Calculated properties

barium hexafluoroplumbate [R-3m] was studied in SevenNet-0 (machine-learned potential), where its volume equals 16.7 Å³ per atom. In experiments on it, the volume is 15.08 Å³/atom (diffraction).